Simulation summary

monoclinic Mg2SrBa2P4 (C2/m, no. 12) by r2SCAN -> minimum optical phonon frequency ω_min at the Γ point (imaginary modes negative) 70.63 cm⁻¹
orthorhombic Pt4CrV (Pmmm, no. 47), +1.5% uniaxial deformation along [010] by HSE06 (remark: doubtful: the cells may be in different spin or electronic states, so their differences needn't come from the stated change) -> cell volume per atom 15 A^3/atom
monoclinic barium sulfite (BaSO3) (P21/m, no. 11) by DD-r2SCANH -> computed band gap 7.5 eV
rhombohedral PbMnO3 (R-3, no. 148) by PET-OMat-S (machine-learned potential) -> minimum optical phonon frequency ω_min at the Γ point (imaginary modes negative) 81.33 cm⁻¹
B2 nickel monoaluminide (Pm-3m, no. 221) by PBEsol -> cell volume per atom 12 A^3/atom [experiment: volume 11.96 Å³/atom (diffraction)]
hexagonal scandium monotelluride (ScTe) (P63/mmc, no. 194), +1.6% (0001) biaxial strain by PBEsol -> density of states N(E) averaged over approximately EF ± 0.2 eV 0.552 states/eV per atom, E_strain 3.073 meV/atom, mean biaxial stress (tension positive) 1.271 GPa
tetragonal ScAgGeS4 (I-4, no. 82) by PBEsol -> average electron effective mass 0.96 m₀
monoclinic Sc3Se2Te2 (C2/m, no. 12) by SevenNet-l3i5 (machine-learned potential) -> ΔHf -1.5 eV atom⁻¹
BaLaAuO4 (I4mm) by r2SCAN+D4 -> density of states N(E) averaged over approximately EF ± 0.2 eV 0.379 states/eV per atom
triclinic GaB4As3PSb (P1, no. 1), -0.8% uniaxial deformation along [100] by r2SCAN -> unit-cell parameter a 4.982 angstrom, lattice parameter b 6.103 angstrom, unit-cell edge length c 6.116 angstrom, density 5.235 g/cm^3, mean nearest-neighbor separation 2.086 angstrom, shortest B–X distance (X in the first shell) 1.985 angstrom
MnZn3Te4 (P-42m) by PBEsol -> average electron effective mass 0.79 m₀
TiIr (Pm-3m) by PBEsol -> ΔHf -0.8 eV atom⁻¹
monoclinic Y4Te3S4 (C2/m, no. 12) by PBEsol -> ΘD (elastic) 258.0 K
Sn2S2SeTe (P3m1), +1% uniaxial strain along [1-100] by vdW-DF-cx -> cell volume per atom 26 A^3/atom
tetragonal ZnRuZr2 (P4/mmm, no. 123) by vdW-DF3-opt1 -> cell volume per atom 17 A^3/atom
tetragonal SnCuPdPt (I-4m2, no. 119) by MACE-MPA-0 (machine-learned potential) -> B0 144 GPa
YSe2 (P4/nmm) by PBEsol -> density of states N(E) averaged over approximately EF ± 0.4 eV 0.163 states/eV per atom
triclinic BaB2SiS6 (P1, no. 1) by PET-MAD-S 1.6 (machine-learned potential) -> GH 30.67 GPa, isotropic Young's modulus in the Voigt–Reuss–Hill (VRH) scheme 76.14 GPa, ν_VRH 0.241, polycrystalline longitudinal elastic wave velocity vl 5.253 km/s, S-wave velocity of the polycrystalline material 3.068 km/s, ΘD (elastic) 377.4 K
rhombohedral manganese(II) hexafluorotitanate (MnTiF6) (R-3, no. 148), same cell size and shape as MnNiF6 by HSE06 -> maximum local spin moment 4.430 μ_B
monoclinic Ga3Ca2Si (Cm, no. 8) by LDA -> density of states N(E) averaged over approximately EF ± 0.2 eV 0.394 states/eV per atom
monoclinic PtSrBaI (P21/m, no. 11) by OFR2 -> density of states N(E) averaged over approximately EF ± 0.2 eV 0.401 states/eV per atom
monoclinic ordered Mg0.5Cd0.25Hg0.25Se (Pm, no. 6), +1% (100) biaxial strain by PBEsol -> cell volume per atom 28 A^3/atom
Ag2ZnSiS4 (I-4) by PET-OMat-S (machine-learned potential) -> minimum optical phonon frequency ω_min at the Γ point (imaginary modes negative) 34.30 cm⁻¹
trigonal TaHf2S3Te3 (P3m1, no. 156) by r2SCAN+rVV10 -> computed band gap 0.0 eV
tetragonal Ga2CuAuTe4 (I-42m, no. 121) by HSE06 -> computed band gap 0.3 eV
tetragonal ordered Mg0.6Zn0.4Se (I-4m2, no. 119), +2% uniaxial deformation along [110] by PBEsol -> cell volume per atom 25 A^3/atom
orthorhombic ordered K2Si0.5Ge0.5Sb2 (I222, no. 23) by r2SCAN -> hole effective mass mh* harmonically averaged over directions 0.812 m₀
MoAu3Zn2 (P4/mmm), on the lattice of MoRh3Zn2 by r2SCAN -> c-axis resistivity scaling figure of merit (ρ0λ) 12.84 10⁻¹⁶ Ω m²
tetragonal Al2Pt2VTa (P-4m2, no. 115) by LDA -> ΔHf -0.6 eV atom⁻¹
BeO (P42/mnm) by r2SCAN -> minimum optical phonon frequency ω_min at the Γ point (imaginary modes negative) 188.8 cm⁻¹, average electronic part of the relative permittivity 2.878, directionally averaged long-wavelength refractive index 1.696, birefringence (ne − no) -0.014 [experiment: BeO (P63mc): size of the birefringence 0.014 (single crystal); BeO (hexagonal, P63mc): refractive index 1.72 (at 589 nm); BeO (wurtzite, P63mc): electronic permittivity 3]
orthorhombic ScSO (Cmce, no. 64) by HISS -> computed band gap 2.1 eV
Al7P4Sb3 (R3m) by PBEsol (remark: without LO-TO splitting) -> highest Γ-point phonon frequency 446 cm⁻¹